First-principles data

* Ag1 Au1 Ti6 [P4/mmm, #123], P4/mmm-ordered, unlike-pair fraction 33%: vdW-DF-C09 (remark: doubtful: it includes the strain energy of another functional's geometry) energy relative to the Fm-3m order 1.235 meV/atom
* Co2 Fe5 Pt3 [P4/mmm, #123]: DFT (PBE) magnetic moment 1.89 μB/atom
* ordered PbZr0.5Ti0.5O3 [I4mm, #107], 5 GPa: revTPSS calculated smallest direct gap 2.639 eV
* cubic SrTiO3, (001) in-plane biaxial strain of +1%: DFT-LDA (remark: without LO-TO splitting) highest zone-center phonon 561 cm-1 [observed: unstrained SrTiO3 (cubic perovskite, Pm-3m): highest zone-centre phonon = 546 cm⁻¹ (earlier experimental reports)]
* Al7P4As2Sb [Cm]: DFT (r2SCAN) hole mass (harmonic mean over directions) 0.361 m_e
* Sn3Si4Ge7 [R3m], R3m order with 14% unlike pairs: MACE-MPA-0 (machine-learned potential) volume 24.8 Å³/atom
* MnZrO2Br2 [Pmm2]: rev-vdW-DF2 calculated band gap 1.45 eV
* ordered Ge0.25Si0.75 [P3m1, #156]: PET-OMAD-S (machine-learned potential) lowest optical phonon at the zone centre (negative if imaginary) 77.17 cm⁻¹